DFT results

r2SCAN+rVV10 predicts that orthorhombic Sc1 Si1 V1 (#71) has a bulk modulus B of 100 GPa.
As measured, F5 Sb1 Sr1 (Pbcm) has a volume of 15.55 Å³/atom (diffraction). DFT-r2SCAN predicts that orthorhombic F5 Sb1 Sr1 (#57) has a volume of 15 Å3/atom.
DFT-HSE06 gives YTi7Si8O28 (C2) a highest magnetic moment on any atom of 0.72 μB, a μ_0M_s of 0.02 T and a lowest energy among non-FM spin configurations, referenced to FM of -3 meV per magnetic atom.
DFT-r2SCAN gives orthorhombic Co4 Ge6 Mn3 (#35) a highest magnetic moment on any atom of 4.00 μB, a μ_0M_s of 0.70 T, a Fermi-level spin polarization magnitude of 16 % and a lowest energy among non-FM spin configurations, referenced to FM of 8 meV per magnetic atom.